First-principles data

crystal & space group & system & functional & remark & result & measured \\
\hline
alpha-Si3N4 & P31c & S substituting for N (site 1 of 4), 1 in 16 & PBE & - & calculated maximum gap around the Fermi energy 3.343 eV; calculated electronic gap between occupied and empty levels 0.118 eV & undoped Si3N4 (P31c): optical gap 5.6 eV (powder, diffuse reflectance edge) \\
Ca$_2$Si$_3$C & No. 155 & - & r2SCAN+D3(BJ) & - & D(E) averaged from about 0.4 eV below to about 0.4 eV above E$_F$ 0.243 states/eV per atom & - \\
Sc$_3$BiO$_6$ & No. 146 & - & PBEsol & - & lattice parameter a 5.499 Å; cell length c 14.35 Å & - \\
HfTi$_3$N$_4$(110) slab & No. 123 & 10.9 Å slab & PBE & - & work function φ 2.61 eV & - \\
Co$_5$Pt(001) slab & No. 10 & 18.4 Å slab & PBEsol & - & D(E) averaged from about 0.2 eV below to about 0.2 eV above E$_F$ 1.058 states/eV per atom; spin polarization near the Fermi level -68.70 %; highest spin moment of any atom 1.921 μB & - \\
Sc$_3$HfZr$_2$FeTe$_2$ & No. 6 & - & r²SCAN & doubtful: it includes the strain energy of another functional's geometry & enthalpy of formation -0.58 eV per atom & - \\
tin diselenide(001) slab & No. 227 & 5.5 Å slab & HSE06@PBE & - & E$_{vac}$ − E$_{VBM}$ 6.12 eV & - \\
CoCu(11-20) slab & No. 187 & 12.3 Å slab & PBE & - & D(E) averaged from about 0.2 eV below to about 0.2 eV above E$_F$ 1.044 states/eV per atom; spin polarization near the Fermi level -65.15 %; highest spin moment of any atom 1.812 μB & - \\
MgCdZnO$_3$ & No. 1 & N on the O site (NO) (next to 1 Cd and 3 Mg), 1-in-12 replacement & PBE & - & total spin moment per cell 1 μB; highest spin moment of any atom 0.584 μB & - \\
WMoSe$_2$Te$_2$ & No. 6 & free-standing 2D crystal, 1L nanosheet & LDA & - & E$_{vac}$ − E$_{VBM}$ 5.17 eV & - \\
hafnium titanate(001) slab & No. 4 & 5.0 Å slab & PBE & doubtful: it includes the strain energy of another functional's geometry & surface energy per unit area 2.43 J m-2 & - \\
W$_2$GeSi$_3$(010) slab & No. 38 & 4.6 Å slab & PBE & - & surface energy per unit area 2.00 J m-2 & - \\
NbSTe & No. 160 & free-standing 2D crystal, N = 2 layers & PBE+D3(BJ) & - & mean NN distance 2.573 Å; separation of the outermost nuclei along the surface normal 9.759 Å; mean spacing of neighbouring layers 6.374 Å & - \\
TaNbN$_2$ & No. 5 & - & PBE & - & average volume per atom 11.5 Å³ per atom & - \\
Zr$_3$CN$_2$(010) slab & No. 71 & 6.9 Å slab & PBE & - & D(E) averaged from about 0.2 eV below to about 0.2 eV above E$_F$ 0.299 states/eV per atom & - \\
MgCd$_2$Zn$_3$O$_6$ & No. 146 & - & SevenNet-0 (machine-learned potential) & - & enthalpy of formation -1.50 eV per atom & - \\